Computed values

1. WTaS3Se, nanosheet, uniaxial strain ε_yy = +2%, y in-plane and ⊥ shortest lattice vector: r²SCAN+rVV10 computed bandgap 0.00 eV
2. rhombohedral Cs2O (R-3m): r2SCAN meta-GGA computed minimum direct energy gap 1.226 eV; vs expt.: smallest direct gap = 2.2 eV (powder, 4.2 K, optical absorption)
3. GeBi2Te4, sheet, +2% biaxial strain in its plane: DFT (PBE) (remark: doubtful) E_vac − E_CBM 5.25 eV
4. cubic Pt (Fm-3m): EAM (force field) aggregate compressional wave velocity V_P 4.111 km s⁻¹, transverse sound velocity v_t of the polycrystalline aggregate 1.699 km s⁻¹, Debye temperature from elastic wave velocities 231.8 K; vs expt.: longitudinal speed of sound = 4.15 km/s, transverse speed of sound = 1730 m/s (293 K), Debye temperature = 230 K (approximate value)
5. cubic SrF2: HSE06 hybrid DFT computed bandgap 8.78 eV
6. rhombohedral GeS (R3m): DFT (PBEsol) atomic volume 19.2 Å³ per atom; vs expt.: GeS (Pnma): volume = 20.48 Å³/atom (diffraction)
7. orthorhombic PbZnCdO4 (Pmma): r2SCAN meta-GGA (remark: without LO-TO splitting) highest optical phonon frequency at Γ 606 cm^-1
8. antiperovskite SnCo3C (Pm-3m), FM ordering: WC magnetization M 0.29 Bohr magnetons per atom